Computed values

* Cd₂HgZn₂Se₅ (R3m): r2SCAN (remark: without LO-TO splitting) ω_max(Γ) 229 cm⁻¹
* IrIn₂ (I4/mcm): r2SCAN (remark: without LO-TO splitting) ω_max(Γ) 200 cm⁻¹
* GaAlPSb (P4̄m2), at 1.5 GPa: PBEsol (remark: without LO-TO splitting) ω_max(Γ) 404 cm⁻¹
* SrCaBi₄O₈ (Cm), +2.4% isotropic strain within the (100) plane: rVV10 (remark: without LO-TO splitting) ω_max(Γ) 635 cm⁻¹
* AgCu₂VSe₄ (P4̄2m): r2SCAN (remark: without LO-TO splitting) ω_max(Γ) 340 cm⁻¹
* MgZrAuAg (F-43m): PET-OMat-S (machine-learned potential) (remark: without LO-TO splitting) ω_max(Γ) 226 cm⁻¹
* ScSnTe (P4/nmm), -0.5% isotropic strain within the (001) plane: r2SCAN (remark: without LO-TO splitting) ω_max(Γ) 187 cm⁻¹
* Ba5Se4Te (I4/m), on the lattice of Sr5Se4Te: PET-OMat-S+D3(BJ) (machine-learned potential) (remark: without LO-TO splitting) ω_max(Γ) 185 cm⁻¹
* Tl₂SnTe (I4̄2d): LDA (remark: without LO-TO splitting) ω_max(Γ) 168 cm⁻¹
* CuZnGaSe₃ (Cm): PBEsol (remark: without LO-TO splitting) ω_max(Γ) 259 cm⁻¹
* Ga2AlN2As (P3m1), on the lattice of Ga2AlN2P: HSE06 (remark: without LO-TO splitting) ω_max(Γ) 682 cm⁻¹
* Rb₂Na₂HfTe₄ (C222): HSE06 (remark: without LO-TO splitting) ω_max(Γ) 215 cm⁻¹
* AlSnTe₃ (P3̄1m), +1% isotropic strain within the (0001) plane: rVV10 (remark: without LO-TO splitting) ω_max(Γ) 242 cm⁻¹
* PtAgGa₆ (P6̄m2): PET-OMAD-S (machine-learned potential) (remark: doubtful: it relaxed to a cell whose proportions differ from the given one's by over 8%; without LO-TO splitting) ω_max(Γ) 183 cm⁻¹
* TaAs (I4₁md): r2SCAN (remark: without LO-TO splitting) ω_max(Γ) 258 cm⁻¹; vs lab value: highest zone-centre phonon = 260.9 cm⁻¹ (non-centrosymmetric body-centred tetragonal, single crystal, 300 K, polarized Raman scattering)
* Rb₂LiBi (Cmcm), +2% (001) biaxial strain, out-of-plane dimension fixed: vdW-DF-C09 (remark: without LO-TO splitting) ω_max(Γ) 383 cm⁻¹
* K₂ThSnS₄ (P2/m): PET-MAD-S 1.6 (machine-learned potential) (remark: without LO-TO splitting) ω_max(Γ) 297 cm⁻¹
* Ti3Ru (Fm-3m): PBEsol (remark: without LO-TO splitting) ω_max(Γ) 235 cm⁻¹
* MgAg₂SnSe₄ (P4̄2m), [001] axis strained uniaxially by -1.5%: r2SCAN (remark: without LO-TO splitting) ω_max(Γ) 283 cm⁻¹
* ZnHfBi (P4/nmm): HSE06 (remark: without LO-TO splitting) ω_max(Γ) 176 cm⁻¹
* GaAl4N5 (Imm2), +1% uniaxial strain along [100]: PBEsol (remark: without LO-TO splitting) ω_max(Γ) 776 cm⁻¹
* LiZnGe (F4̄3m): vdW-DF3-opt1 (remark: without LO-TO splitting) ω_max(Γ) 438 cm⁻¹
* Sc₃GaN₄ (I4/mmm): r2SCAN (remark: without LO-TO splitting) ω_max(Γ) 571 cm⁻¹
* Rb₂ZrCl₄Br₂ (I4/mmm), at the lattice parameters of Rb₂TiCl₄Br₂: PBEsol (remark: without LO-TO splitting) ω_max(Γ) 315 cm⁻¹
* Pb₅Se₃Te₂ (Immm), at 2 GPa: GFN1-xTB (tight binding) (remark: without LO-TO splitting) ω_max(Γ) 188 cm⁻¹
* RbAu₂PSe₄ (I222), at 1.5 GPa: PET-OMat-S (machine-learned potential) (remark: without LO-TO splitting) ω_max(Γ) 403 cm⁻¹
* γ-H₄NBr, [100] axis strained uniaxially by +0.75%: PET-OMAD-S+D3(BJ) (machine-learned potential) (remark: without LO-TO splitting) ω_max(Γ) 3108 cm⁻¹; vs lab value: unstrained H4NBr (phase II, disordered cubic (CsCl type), P-43m): highest zone-centre phonon = 3135 cm⁻¹ (single crystal, 300 K, F2 N-H stretch (nu3), highest Raman-active fundamental, Raman scattering)
* InGa₂Al₃As₆ (P3m1), +1.5% isotropic strain within the (0001) plane: PBEsol (remark: without LO-TO splitting) ω_max(Γ) 367 cm⁻¹
* hexagonal HgO: rVV10 (remark: without LO-TO splitting) ω_max(Γ) 527 cm⁻¹
* CuHg2AlS4 (I-42m), on the lattice of CuHg2AlSe4: MACE-MPA-0 (machine-learned potential) (remark: without LO-TO splitting) ω_max(Γ) 302 cm⁻¹
* Sc3CoIn2 (P4/mmm), +2.4% biaxial strain in the (110) plane, other dimensions held: PBEsol (remark: without LO-TO splitting) ω_max(Γ) 252 cm⁻¹
* NbRhGe (F4̄3m), uniaxial strain ∥ [110]: +1.5%, transverse dimensions constant: PBEsol (remark: without LO-TO splitting) ω_max(Γ) 243 cm⁻¹